Simulation summary

PBEsol run on Ca₄Rh₃H₁₂ (No. 229) finished: phonon contribution to the resistivity at room temperature along the best-conducting axis = 3.86 μΩ cm, electrical resistivity anisotropy ratio (max/min) = 1.00, phonon contribution to the electrical resistivity at 77 K (Ziman formula) = 0.30 μΩ cm, temperature coefficient of the phonon-limited resistivity at room temperature = 0.631 % per K, τ_Drude(300 K) = 54.7 fs, DFT-PBEsol intraband plasma frequency = 4.81 eV
r²SCAN run on Ti(SeO3)2 (P21/c) finished: net spin moment = 0.00 μ_B/atom
r²SCAN run on Ra₄PtGa₂ (No. 164) finished: ρ_calc = 6.48 g/cm³, E_hull (compound itself excluded from the hull) = 7 meV per atom, crystal binding energy relative to isolated atoms = 2.94 eV/atom, electronic density of states at the Fermi level N(E_F) = 0.38 per eV per atom
PBEsol with the coupling to phonons run on MoTc₂Al (No. 225) finished: Sommerfeld constant γ = 11.31 mJ/(mol K²)
anisotropic Eliashberg theory in PBEsol run on PdAgH₂ (No. 166) finished: superconducting transition temperature from anisotropic Eliashberg theory = 0.7 K
r²SCAN, averaged at 300 K run on HgPSe₂S (No. 2) finished: average hole effective mass = 0.92 m_0
r²SCAN run on Sr₂Pd₃Ag (No. 194) finished: net spin moment = 0.00 μ_B/atom
r²SCAN run on BiPaO₄ (No. 123) finished: ε_inf = 6.42, minimum optical phonon frequency at q = 0 = 80 cm^-1, highest phonon frequency at Γ with the non-analytical term correction = 584 cm^-1
r²SCAN run on Th₂CH₃ (No. 164) finished: enthalpy of formation = -0.60 eV/atom
PBE run on Pa₂O₃N (No. 115) finished: maximum magnetic moment on an individual atom = 0.35 μB, μ_0M_s = 0.14 T, modulus of the electron spin polarization P(E_F) = 53 %, energy of the lowest non-ferromagnetic order relative to the ferromagnetic state = 9 meV per magnetic atom
r²SCAN, at 300 K with vibrations run on Sr₂FeSi₂O₇ (No. 113) finished: V(300 K) from r2SCAN with phonon contributions = 14.25 A^3/atom
an independent-particle absorption spectrum (r²SCAN+rVV10, shifted to HSE06's gap) run on AgCaTeF (No. 129) finished: birefringence (λ = 589 nm) = 0.032, n(589 nm) = 2.80, calculated energy of the absorption threshold above the fundamental gap = 0.04 eV
r²SCAN+rVV10 run on Sr3Cd6Sb4P2 (C2/m) finished: calculated electronic band gap = 0.65 eV
r²SCAN+rVV10 run on NaCl-type CuCl finished: m*_DOS,e = 0.28 m_0, smallest principal value of the conduction-band effective mass tensor = 0.28 m_0, largest principal value of the conduction-band effective mass tensor = 0.28 m_0, hole density-of-states effective mass = 8.36 m_0, m_h* along the lightest direction = 1.05 m_0, largest principal effective mass of holes = 1.05 m_0 [measured: CuCl (F-43m): electron mass 0.5 m_e (quoted handbook value), hole mass 2 m_e (experimental value from a literature table)]
phonons alone in PBEsol, at 300 K run on cubic Laves phase LaPt₂ finished: electron mean free path at room temperature = 9.4 nm
DD-r²SCANH with spin-orbit coupling run on Cs₄HfSiP₄ (No. 5) finished: calculated electronic band gap = 2.39 eV
r²SCAN run on Li₅Sr (No. 191) finished: maximum phonon frequency ω_max at the Gamma point (no NAC) = 349 cm^-1, lowest optical phonon frequency = 81 cm^-1, in-phase vibration frequency of Sr and its periodic replicas = 70 cm^-1
r²SCAN run on CaHgSn₆ (No. 225) finished: ρ_calc = 7.36 g/cm³, E_hull (compound itself excluded from the hull) = 185 meV per atom, crystal binding energy relative to isolated atoms = 2.80 eV/atom, electronic density of states at the Fermi level N(E_F) = 0.46 per eV per atom
HSE06+D3 run on LiOCN (No. 160) finished: calculated electronic band gap = 6.39 eV
r²SCAN+rVV10 with independent particles and r²SCAN+rVV10's gap, where absorption reaches 1 per μm run on vacancy-ordered double perovskite Cs₂PtI₆ (remark: by direct transitions alone, 0.68 eV above the indirect gap) finished: photon energy at α = 1 × 10⁴ cm⁻¹ = 1.24 eV
derived from r²SCAN and from Eliashberg theory (on PBEsol's linear response) run on LuRh₃B₂ (No. 191) finished: B_c(0 K) = 37 mT
r²SCAN+rVV10 run on Cs₂ZnTiSe₄ (No. 21) finished: volume per atom = 29.8 A^3/atom
r²SCAN run on LiBF₄ (No. 33) finished: net spin moment = 0.00 μ_B/atom
HSE06 run on AgBi₃O₄I₂ (No. 38) finished: calculated direct gap E_g^dir = 2.73 eV, ρ_calc = 8.19 g/cm³
HSE06 run on Li2SiO3 (Cmc21) finished: calculated direct gap E_g^dir = 7.50 eV
r²SCAN run on SrTeO₃ (No. 9), without spin polarization finished: calculated electronic band gap = 4.00 eV
r²SCAN run on LaAgBi₂ (No. 129), wavelength: 633, thickness: 10 finished: minimum plasma energy over polarizations = 1.53 eV, power reflection coefficient at 633 nm = 49 %, plasmonic quality factor −ε_1/ε_2 at 633 nm = 0.00, lightness in CIE L*a*b* colour space = 77, a* (+ red, − green) = 0.00, CIE b* = -1
r²SCAN run on SrErGa (No. 62) finished: ρ_calc = 6.02 g/cm³, electronic density of states at the Fermi level N(E_F) = 0.014 per eV per atom
r²SCAN+rVV10 run on K₂PdTe₂ (No. 71) finished: ρ_calc = 4.58 g/cm³, E_hull (compound itself excluded from the hull) = -32 meV per atom, crystal binding energy relative to isolated atoms = 3.19 eV/atom
anisotropic Eliashberg theory in PBEsol run on θ-CuGa2 (P4/mmm) finished: superconducting transition temperature from anisotropic Eliashberg theory = 0.1 K
r²SCAN run on SrCaCu4Si4 (P4/mmm) finished: net spin moment = 0.00 μ_B/atom
r²SCAN run on Na₂Au (No. 140) finished: ρ_calc = 5.39 g/cm³, E_hull (compound itself excluded from the hull) = -13 meV per atom, crystal binding energy relative to isolated atoms = 2.14 eV/atom, electronic density of states at the Fermi level N(E_F) = 0.29 per eV per atom